tetragonal C1 Ru1 Y2 Zn1 in P4/mmm, #123 (-2% (100) biaxial strain) was studied in PET-OMat-S (machine-learned potential), where its volume equals 18.5 Å³/atom.

Within PBEsol, orthorhombic Ag2 Cu1 In1 S4 in Fmm2, #42 is found to have a volume of 21.3 Å³/atom.

Within PBEsol, cubic Co2 Hf1 Sn1 in Pm-3m, #221 is found to have a volume of 14.9 Å³/atom. In the lab, Co2 Hf1 Sn1 (Fm-3m) shows a volume of 15.03 Å³/atom (diffraction).

monoclinic Mo1 Pt1 Se4 in C2/m, #12 was studied in rev-vdW-DF2, where its volume equals 21.1 Å³/atom.

trigonal Ag1 Mo2 O8 Sc1 in P-3m1, #164 was studied in PBEsol, where its volume equals 15.3 Å³/atom.

Within r2SCAN+D3(BJ)-ATM, orthorhombic Ag1 Au1 Ta3 in Fmm2, #42 (ordered I4mm structure) is found to have a volume of 17.4 Å³/atom.

Within r2SCAN, tetragonal Cu2 Ge1 O4 Sr1 in I-42m, #121 is found to have a volume of 12.6 Å³/atom.

Pb2Mg2SSe3 in P3m1 was studied in PET-OMAD-S (machine-learned potential), where its volume equals 30.4 Å³/atom.

Within PBEsol, Fe3Pd3Ni2 in Pmmm is found to have a volume of 12.5 Å³/atom.

Within HISS, Chevrel-phase Mo3Te4 (-1% axial strain in the [0001] direction) is found to have a volume of 25.6 Å³/atom. In the lab, unstrained Mo3Te4 (R-3) shows a volume of 24.94 Å³/atom (293 K, diffraction).

Within r2SCAN, tetragonal Au2 Fe2 O5 Se2 Sr3 in I4/mmm, #139 is found to have a volume of 16.2 Å³/atom.

tetragonal Co6 Mn1 Ti1 in P4/mmm, #123 was studied in MACE-MPA-0 (machine-learned potential), where its volume equals 11.5 Å³/atom.

Ba2Sr2Zn in I4/mmm was studied in AM05, where its volume equals 40.6 Å³/atom.

Within r2SCAN+rVV10, LiMgPdSn-type CrFeCoGe (+0.8% (001) biaxial strain) is found to have a volume of 11.3 Å³/atom.

Within rVV10, C20H20F6O4PS12 in P-1 (at 0.5 GPa) is found to have a volume of 11.4 Å³/atom. In experiments on C20H20F6O4PS12 (P-1) at ambient pressure, the volume is 12.20 Å³/atom (293 K, diffraction).

Within r2SCAN, tetragonal Hg1 S2 Te1 Zn2 in I-4m2, #119 is found to have a volume of 24.5 Å³/atom.